PET-OMAD-S (machine-learned potential) predicts that RhAl₆Ge₂ (P6̄2m) (remark: without LO-TO splitting) has a highest zone-center phonon of 332 cm-1.
PET-MAD-S 1.6 (machine-learned potential) gives CsHgInBr₆ (P312) (remark: without LO-TO splitting) a highest zone-center phonon of 180 cm-1.
DFT (LDA) predicts that CsTlGeCl5Br (Imm2) (remark: without LO-TO splitting) has a highest zone-center phonon of 297 cm-1.
PET-OMAD-S (machine-learned potential) gives PbGeP₂ (I4̄2d) (remark: without LO-TO splitting) a highest zone-center phonon of 369 cm-1.
DFT-PBEsol gives Ga3Al2As5 (Imm2) (remark: without LO-TO splitting) a highest zone-center phonon of 359 cm-1.
MACE-MPA-0 (machine-learned potential) gives Hf₃VN₄ (P6̄m2) (remark: without LO-TO splitting) a highest zone-center phonon of 571 cm-1.
DFT (LDA) gives half-Heusler TaPtGa (remark: without LO-TO splitting) a highest zone-center phonon of 206 cm-1.
DFT (LDA) gives Ca₂TiGeO₆ (Fm3̄m) (remark: without LO-TO splitting) a highest zone-center phonon of 924 cm-1.
DFT-PBEsol gives AgLi2PS4 (I-42m) (remark: without LO-TO splitting) a highest zone-center phonon of 523 cm-1.
PET-MAD-S 1.6 (machine-learned potential) predicts that PbSn₄SeTe₄ (I4/mmm) (remark: without LO-TO splitting) has a highest zone-center phonon of 112 cm-1.
BEEF-vdW gives Cd₂ZnS₂Te (P3m1) (remark: without LO-TO splitting) a highest zone-center phonon of 277 cm-1.
DFT-r2SCAN gives Li₃Tl (Fm3̄m) (under biaxial strain of +1% in the (111) plane) (remark: without LO-TO splitting) a highest zone-center phonon of 350 cm-1.
EAM (force field) predicts that AgPtCu₄ (F4̄3m) (remark: without LO-TO splitting) has a highest zone-center phonon of 400 cm-1.
DFT-HSE06 gives SrLaAu₂P₂ (P3̄m1) (lattice parameters set to SrLaPt₂P₂ values) (remark: without LO-TO splitting) a highest zone-center phonon of 309 cm-1.
DFT-HSE06 predicts that Au₂AgIn₂Sn (P4̄m2) (remark: without LO-TO splitting) has a highest zone-center phonon of 146 cm-1.
DFT-PBEsol gives Pb₇SnSe₈ (Fm3̄m) (remark: without LO-TO splitting) a highest zone-center phonon of 146 cm-1.
DFT-r2SCAN gives ScPtGa (P6₃/mmc) (remark: without LO-TO splitting) a highest zone-center phonon of 281 cm-1.
r2SCAN+D3(BJ)-ATM predicts that Ba₂ZnF₆ (P3̄m1) (remark: without LO-TO splitting) has a highest zone-center phonon of 457 cm-1.
DFT-r2SCAN gives Sr₂Ag₂AsPO₈ (Amm2) (uniaxially strained by +2% along [010], zero transverse strain) (remark: without LO-TO splitting) a highest zone-center phonon of 1008 cm-1.
DFT-PBEsol predicts that Hg4ZnS4Te (Imm2) (remark: without LO-TO splitting) has a highest zone-center phonon of 273 cm-1.
vdW-DF2 gives TiSi₂S₆ (P3̄1m) (remark: without LO-TO splitting) a highest zone-center phonon of 348 cm-1.
DFT-PBEsol predicts that Zr₃Ti₃Ge₂As (P6̄2m) (remark: without LO-TO splitting) has a highest zone-center phonon of 314 cm-1.
DFT-PBEsol gives RuPd₅GeSi₂ (Amm2) (remark: without LO-TO splitting) a highest zone-center phonon of 389 cm-1.
PET-OMat-S (machine-learned potential) gives gallium phosphide (GaP) (P6₃/mmc) (2 GPa) (remark: without LO-TO splitting) a highest zone-center phonon of 277 cm-1. When GaP (F-43m) at ambient pressure is measured, the highest zone-centre phonon is 366 cm⁻¹ (300 K, infrared reflectivity).